Crystal & Symmetry & System & Method & Remark & Result & experimental value \\
\hline
rhombohedral Ba$_2$PtCu & R3m, No. 160 & - & SCAN+rVV10 & doubtful: it includes the strain energy of another functional's geometry & ΔE$_f$ -0.51 eV atom⁻¹ & - \\
SrYLuH8 & Pmm2 & 2 + 2 superlattice & DFT-LDA & doubtful: it includes the strain energy of another functional's geometry & ΔE$_f$ -0.49 eV atom⁻¹ & - \\
monoclinic Mo$_2$NiPt & P2/m, No. 10 & (4+4) SL & HSE06 hybrid DFT & - & DOS near E$_F$ (about ±0.4 eV) 0.526 states/eV per atom & - \\
orthorhombic calcium iridate & Cmcm, No. 63 & - & HSE06 hybrid DFT & - & cell volume per atom 11.3 Å³/atom & volume = 11.31 Å³/atom (293 K, diffraction) \\
Mn2Cu5Ni5 & Pmc21 & 2 + 2 superlattice & HISS & - & magnetic moment per atom 1.07 μ_B/atom & - \\
Ba4SbBiO & I4mm & - & DSH & - & theoretical electronic band gap 1.19 eV & - \\
CuAl2-type AgIn$_2$ & - & - & HSE12s & - & DOS near E$_F$ (about ±0.4 eV) 0.349 states/eV per atom & - \\
PdCuTe2Se2 & P2/m & 1 + 1 superlattice & optB88-vdW & doubtful: it includes the strain energy of another functional's geometry & ΔE$_f$ -0.14 eV atom⁻¹ & - \\
tetragonal CeIrSi & I4$_1$md, No. 109 & - & r2SCAN+rVV10 & - & theoretical electronic band gap 0.00 eV & - \\
tetragonal Dy$_2$VAsO$_8$ & I$\bar{4}$m2, No. 119 & (1+1) SL & MACE-MPA-0 (machine-learned potential) & - & incompressibility 134 GPa & - \\
cubic YGa$_2$ & Fd$\bar{3}$m, No. 227 & - & r2SCAN meta-GGA & - & DOS near E$_F$ (about ±0.4 eV) 0.398 states/eV per atom & - \\
monoclinic Sr$_2$FeCuO$_4$ & C2/m, No. 12 & (2+2) SL & DFT (PBEsol) & not the ground state; doubtful: the gap is so narrow that the bands may be crossed or inverted & theoretical electronic band gap 0.06 eV & - \\
tetragonal RhNi$_3$ & I4/mmm, No. 139 & - & DFT (PBEsol) & - & magnetic moment per atom 0.67 μ_B/atom & - \\
rhombohedral NaRhSe$_2$ & R$\bar{3}$m, No. 166 & - & DFT-LDA & doubtful: it includes the strain energy of another functional's geometry & ΔE$_f$ -0.68 eV atom⁻¹ & - \\
RuAl2 & Pnma & - & r2SCAN meta-GGA & - & cell volume per atom 13.8 Å³/atom & - \\
orthorhombic CuAuAgIn & Pmm2, No. 25 & (1+1) SL & DFT (PBEsol) & - & mass per unit volume 12.08 g/cc; mean nearest-neighbour distance 2.797 Å; a 4.536 Å; lattice parameter b 5.912 Å; c-axis lattice parameter 4.952 Å; average distance from Au to its 12 nearest neighbors 2.864 Å & - \\